HSE06 gives Cd4OS3 (space group Pmn21) (-3% uniaxial strain along [100]) a cell volume per atom of 23 Å3/atom.

r2SCAN+D3(BJ) gives Zr$_3$CaSr$_2$O$_9$ (space group Pm, #6) an electron band mass of 0.76 m_e.

HSE06 gives Al$_6$Cu$_2$NiPt (space group P3m1, #156) (+1% (0001) biaxial strain) a mean density of states in a window of roughly ±0.2 eV centred on E$_F$ of 0.154 states/eV per atom.

PET-OMat-S+D3(BJ) (machine-learned potential) predicts that ordered In$_{0.75}$Ga$_{0.25}$Se (space group P3m1, #156) (-2.4% uniaxial strain parallel to [11$\bar{2}$0]) has a cell volume per atom of 28 Å3/atom.

r²SCAN gives ZnGa$_2$Ni$_6$ (space group C2/m, #12) an average distance from the Zn site to its 10 nearest neighbors of 2.483 angstrom.

PET-OMat-S (machine-learned potential) gives Zr$_3$SiN (space group Cmcm, #63) a cell volume per atom of 17 Å3/atom.

optPBE-vdW predicts that Ru$_2$TaP$_2$ (space group P$\bar{3}$m1, #164) (with the lattice vectors of TaNi$_2$P$_2$) has a theoretical energy band gap of 0.0 eV.

PBEsol gives Ag$_3$Ir$_2$Sc$_3$ (space group P$\bar{6}$2m, #189) an elastic stiffness c33 of 150.7 GPa, an elastic stiffness c44 of 50.53 GPa, a Poisson's ratio (Hill) of 0.328, a longitudinal acoustic velocity (polycrystalline average) of 4.311 km/s, a speed of sound (shear waves, polycrystal) of 2.182 km/s and a Debye temperature from elastic constants of 278.6 K.

SevenNet-0 (machine-learned potential) gives Ba2BiNbO6 (space group P-1) a formation energy per atom of -2.5 eV per atom.

HSE06 gives HgZn$_2$S$_2$Te (space group I$\bar{4}$m2, #119) (under an applied pressure of 6 GPa) an electron band mass of 0.15 m_e.

r²SCAN predicts that IrKSe$_2$ (space group R$\bar{3}$m, #166) (with the lattice vectors of KIrS$_2$) has a Debye temperature from elastic constants of 293.6 K.

LDA predicts that SnTi$_3$ (space group Cmcm, #63) has a cell volume per atom of 17 Å3/atom.

LDA+SOC predicts that FeHf$_3$ (space group Cmcm, #63) has a mean density of states in a window of roughly ±0.2 eV centred on E$_F$ of 1.126 states/eV per atom.

PBEsol predicts that Hg$_3$MgSe$_3$Te (space group P3m1, #156) (+1.5% (11$\bar{2}$0) biaxial strain) has an E(ε) − E(0) of 2.472 meV per atom and an average in-plane normal stress (+ tensile, − compressive) of 0.944 GPa.

PBEsol gives TaMnO$_4$ (space group P2/c, #13) a mean density of states in a window of roughly ±0.4 eV centred on E$_F$ of 0.264 states/eV per atom, a near-E$_F$ spin polarization of 98.29 % and a max. atomic spin moment m$_s$ of 3.572 μB.

PBEsol gives Cu$_3$Mo$_2$ (space group P4/nmm, #129) a mean density of states in a window of roughly ±0.2 eV centred on E$_F$ of 0.631 states/eV per atom.

HSE06 gives spinel Ga$_2$ZnO$_4$ (space group Fd$\bar{3}$m, #227) (+1% (001) biaxial strain) a theoretical minimum direct band gap of 4.474 eV, an E(ε) − E(0) of 1.369 meV per atom and an average in-plane normal stress (+ tensile, − compressive) of 2.273 GPa.

HSE06 gives Ga$_3$Zn$_4$CuY$_2$ (space group P$\bar{4}$m2, #115) (-2% (100) biaxial strain) a theoretical energy band gap of 0.0 eV.

HSE06 predicts that PdNbSi (space group Pnma, #62) (+1% (001) biaxial strain) has a cell volume per atom of 15 Å3/atom.

PBEsol+SOC gives NiKCl$_3$ (space group Pm$\bar{3}$m, #221) (with the lattice vectors of KHgCl$_3$) a net spin moment of 0.4 μ_B/atom.

HSE06 gives CdGe$_2$Br$_6$ (space group C2/m, #12) (with the lattice vectors of PbGe$_2$Br$_6$) a theoretical energy band gap of 3.3 eV.

PBEsol predicts that CoAg$_2$GeSe$_4$ (space group Pmn2$_1$, #31) (++−− spin pattern) has a theoretical energy band gap of 0.0 eV.

PET-MAD-S 1.6 (machine-learned potential) gives WTa$_7$ (space group Cmmm, #65) a formation energy per atom of 0.0 eV per atom.

PBEsol gives Hf2CrPt (space group P4/mmm) a compression modulus of 179 GPa.

PBEsol gives rock-salt BiLu a length of lattice vector a of 6.132 angstrom, a ρ$_{calc}$ of 11.06 g/cm³, an average distance from each atom to its closest neighbor of 3.066 angstrom, a minimum distance from Lu to its nearest neighbors of 3.066 angstrom and a largest Lu–ligand distance in the first coordination shell of 3.066 angstrom. In experiments on it, a = 6.16 Å.

r²SCAN gives TiCu$_2$Se$_2$Te (space group Imm2, #44) (+3% (001) biaxial strain) (remark: doubtful) an electron band mass of 2.42 m_e.

r²SCAN predicts that TiAg$_4$GeSe$_2$Te$_4$ (space group Cm, #8) (with the lattice vectors of Ag$_4$SiGeSe$_2$Te$_4$) has an average distance from each atom to its closest neighbor of 2.558 angstrom and an average distance from the Ti site to its 4 nearest neighbors of 2.527 angstrom.

r²SCAN gives Au$_4$AgBa$_2$Sb$_3$ (space group P$\bar{4}$m2, #115) (+2.25% uniaxial strain parallel to [110]) a length of lattice vector a of 4.886 angstrom, a c of 10.95 angstrom, a ρ$_{calc}$ of 9.759 g/cm³, an average distance from each atom to its closest neighbor of 2.932 angstrom, a minimum distance from Ag to its nearest neighbors of 2.789 angstrom and a largest Ag–ligand distance in the first coordination shell of 2.789 angstrom.

MACE-MPA-0 (machine-learned potential) predicts that Bi$_2$Sn$_3$Se$_3$Te$_3$ (space group C2/m, #12) has a frequency of the lowest Γ-point optical mode (negative values denote imaginary frequencies) of -44.81 cm-1.

HSE06 gives LaF$_3$ (space group Pmmn, #59) a theoretical minimum direct band gap of 9.291 eV. In experiments on LaF3 (P-3c1), the band gap is 11.2 eV (at an unstated temperature).

PBEsol gives Cs2NaNF6 (space group Fm-3m) (at 3 GPa) a theoretical energy band gap of 2.9 eV.

MACE-MPA-0+D3(BJ) (machine-learned potential) predicts that 1T-HfSe$_2$ (space group P$\bar{3}$m1, #164) (+1.5% uniaxial strain parallel to [0001]) has a cell volume per atom of 24 Å3/atom.